Calculated properties

[LAK] orthorhombic Co2C in #58: atomic volume = 9.2 Å^3/atom [observed: volume 9.38 Å³/atom (diffraction)]
[DFT (PBEsol)] R-Nb2O5, -2% uniaxial strain along [001] (remark: without LO-TO splitting): maximum zone-center phonon frequency (no LO-TO splitting) = 807 cm⁻¹ [observed: unstrained Nb2O5 (N, C2/m): highest zone-centre phonon 995 cm⁻¹ (298 K)]
[HISS] monoclinic ordered Sn0.25Si0.25Ge0.5 in #12: calculated bandgap = 0.83 eV
[r2SCAN+SOC] tetragonal Sc4N3 in #139: calculated bandgap = 0.00 eV
[DFT (r2SCAN)] HgPbS in P3m1: E_f = -0.34 eV atom⁻¹
[PET-OMAD-S (machine-learned potential)] monoclinic Ag2Al2STe3 in #5: bulk modulus B = 49 GPa
[SOGGA] trigonal Ba3Se2Te in #164: E_f = -1.92 eV atom⁻¹
[DFT (PBEsol)] monoclinic Cd4SSe2Te in #8: E_f = -0.53 eV atom⁻¹
[PET-OMAD-S (machine-learned potential)] InTeS in Cmcm, at 1.5 GPa: atomic volume = 24.9 Å^3/atom
[DFT (PBEsol)] hexagonal LiNbO2 in #194, -2% biaxial strain in the (10-10) plane: strain energy = 8.996 meV atom⁻¹, mean in-plane stress (negative in compression) = -7.969 GPa
[AM05] tetragonal Bi2O2Se in #139, -0.5% uniaxial strain along [100]: strain energy = 0.196 meV atom⁻¹, uniaxial normal stress (compression negative) = -0.616 GPa
[DFT (LDA)] rock-salt MgO, +1% uniaxial strain along [111]: strain energy = 1.019 meV atom⁻¹, uniaxial normal stress (compression negative) = 3.507 GPa
[hybrid DFT (HSE06)] orthorhombic ZrV2C2 in #71, on the lattice of TiV2C2 (remark: without LO-TO splitting): maximum zone-center phonon frequency (no LO-TO splitting) = 770 cm⁻¹
[DFT (r2SCAN)] orthorhombic MgSe in #59: atomic volume = 28.2 Å^3/atom
[DFT (PBEsol)] tetragonal Ag2Au in #139, +1% biaxial strain in the (001) plane: average DOS within approximately ±0.2 eV of the Fermi level = 0.281 states/eV per atom, Fermi velocity averaged over the Fermi surface = 11.67 10⁵ m/s, strain energy = 0.921 meV atom⁻¹, mean in-plane stress (negative in compression) = 0.720 GPa
[rev-vdW-DF2] monoclinic MnFe3Au2C2 in #6: magnetic moment per atom = 0.95 μB per atom
[DFT (PBEsol)] InGa2BSb4 in Pm, +2% biaxial strain in the (001) plane: atomic volume = 27.8 Å^3/atom
[DFT (PBEsol)] monoclinic BaSr3Li3AgAs4 in #8: bulk modulus B = 45 GPa
[DFT (PBEsol)] triclinic Ba4Si2Se3S5 in #1 (remark: doubtful): hole conductivity effective mass (directional harmonic mean) = 0.475 mₑ
[DFT (PBEsol)] tetragonal Nb2CoAl8 in #123 (remark: without LO-TO splitting): maximum zone-center phonon frequency (no LO-TO splitting) = 393 cm⁻¹
[hybrid DFT (HSE06)] hexagonal ordered Si0.5Ge0.5 in #187 (remark: doubtful: it includes the strain energy of another functional's geometry): E_f = 0.03 eV atom⁻¹
[r2SCAN+SOC] EuAgSeF in P4/nmm: average DOS within approximately ±0.2 eV of the Fermi level = 1.287 states/eV per atom, maximum site-projected spin moment = 6.512 Bohr magnetons, maximum magnitude of the site-projected orbital moment = 0.178 Bohr magnetons
[DFT (LDA)] orthorhombic ScSbS2F2 in #31 (remark: doubtful): hole conductivity effective mass (directional harmonic mean) = 0.965 mₑ
[GW (G0W0@HSE06)] Ag2Sc2S3Se in C2: calculated bandgap = 3.26 eV